DFT results

Mg2Cd4ZnSe7 (R3m)
functional: r2SCANh
theoretical widest gap in the density of states around EF: 1.974 eV
theoretical HOMO-LUMO gap: 1.974 eV

Ga4Al4P7As (P1), H_i[0] center, simulation box of 32 atoms
functional: DFT-HSE06
theoretical widest gap in the density of states around EF: 1.538 eV
theoretical HOMO-LUMO gap: 0.000 eV

kesterite-type copper zinc germanium sulfide
functional: RS-DDH
theoretical widest gap in the density of states around EF: 1.634 eV
theoretical HOMO-LUMO gap: 1.634 eV
expt.: band gap = 2.25 eV (single crystal, spectroscopic ellipsometry at room temperature)

Ag2Cd4Tl2S7Cl (Cm), widely separated impurity pair
functional: r2SCANh
theoretical widest gap in the density of states around EF: 0.761 eV
theoretical HOMO-LUMO gap: 0.648 eV